When ZrPtS3Te (P3m1) is calculated with PBEsol, the near-Fermi-level density of states (DOS, window half-width ≈ 0.2 eV) is 0.182 states/eV per atom. We ran PET-MAD-S 1.6 (machine-learned potential) on Ti2Al (P-62m) (remark: without LO-TO splitting) and found that its highest-frequency Γ mode without LO–TO splitting is 383 1/cm. We ran rSCAN on NiGaSn (F-43m) and found that its near-Fermi-level density of states (DOS, window half-width ≈ 0.2 eV) is 0.318 states/eV per atom and its Fermi-surface average of v_F is 10.32 10⁵ m/s. When ordered VW0.5Mo0.5Si2 (Pmm2) is calculated with TPSS, the average volume per atom is 13.8 Å3/atom. When GdVO4 (P2/c) (same cell size and shape as GdTaO4) is calculated with TASK, the calculated bandgap is 2.49 eV. We ran HSE06 on Y2AgSn (P4/mmm) and found that its formation energy is -0.59 eV/atom. We ran r²SCAN on KZrSbO5 (C2/c) (remark: without LO-TO splitting) and found that its highest-frequency Γ mode without LO–TO splitting is 854 1/cm. When AgInSiTe4 (I-4) is calculated with PBEsol (remark: doubtful), the effective mass of electrons is 0.11 m_0. We ran LAK on KRb2YI6 (R-3) and found that its formation energy is -1.83 eV/atom. We ran r²SCAN on SrIrGe2 (R-3m) (ε_biax = +1.5% in the (0001) plane) and found that its lowest zone-center optical phonon frequency (negative if imaginary) is 62.99 1/cm. When Co2AlGe2 (P-3m1) is calculated with vdW-DF2, the lowest zone-center optical phonon frequency (negative if imaginary) is 114.7 1/cm. When ZnSc2SnN4 (I-4) (on the lattice of ZnAl2SnN4) is calculated with HSE06, the calculated bandgap is 3.81 eV. In the lab, unstrained As2Se3 (amorphous) shows an optical gap of 1.76 eV (300 K, liquid quenched). When As2Se3 (R-3m) (ε_biax = +3.6% in the (0001) plane) is calculated with PBEsol+D3 (remark: doubtful: the gap is so narrow that the bands may be crossed or inverted), the calculated bandgap is 0.04 eV. We ran PBEsol+DMFT on TaMoW2 (Fm-3m) and found that its largest persistent d-electron local moment in the paramagnet is 0.044 μB, its max. instantaneous d moment is 1.730 μB and its quasiparticle mass enhancement 1/Z is 1.022. When Ni2AgGa (I4/mmm) is calculated with PBEsol (remark: without LO-TO splitting), the highest-frequency Γ mode without LO–TO splitting is 254 1/cm. When SnPb6S3Te4 (Cm) is calculated with PET-MAD-S 1.6 (machine-learned potential), the formation energy is -0.53 eV/atom. When CdIr2Sn2 (P-3m1) is calculated with r²SCAN, the lowest zone-center optical phonon frequency (negative if imaginary) is 71.15 1/cm. In experiments on Ga2O3 (C2/m), the thermal conductivity is 21 W/(m K) (β). We ran r²SCAN on β-Ga2O3 and found that its orientation-averaged phonon thermal conductivity at 300 K is 18.35 W m-1 K-1 and its isotopically pure lattice thermal conductivity κ_pure at 300 K, averaged over x, y and z is 18.54 W m-1 K-1. Experimentally, TaPd3 (I4/mmm) has a volume of 15.01 Å³/atom (diffraction). We ran optB88-vdW on TaPd3 (P6_3/mmc) and found that its average volume per atom is 15.5 Å3/atom. When AgCuAl2Te4 (I-42m) is calculated with PBEsol, the average volume per atom is 28.4 Å3/atom. When CrN2 (P6_3/mmc) is calculated with r²SCAN, the formation energy is -0.35 eV/atom. When Mg2Pd2Al (Immm) (uniaxial strain ∥ [001]: +1.5%, transverse dimensions constant) is calculated with LAK, the near-Fermi-level density of states (DOS, window half-width ≈ 0.2 eV) is 0.363 states/eV per atom. We ran HSE06 on ordered W0.125Mo0.875 (Cmmm) and found that its formation energy is 0.01 eV/atom. We ran HSE06 on CsKAuAs (Ama2) and found that its lowest zone-center optical phonon frequency (negative if imaginary) is 36.32 1/cm.